DFT results

| compound | symmetry | experimental value | functional | mean atomic volume [Å³/atom] |
|---|---|---|---|---|
| hexagonal Li3Sb | P63/mmc, #194 | volume 19.88 Å³/atom (diffraction) | PBE+D3 | 19.0 |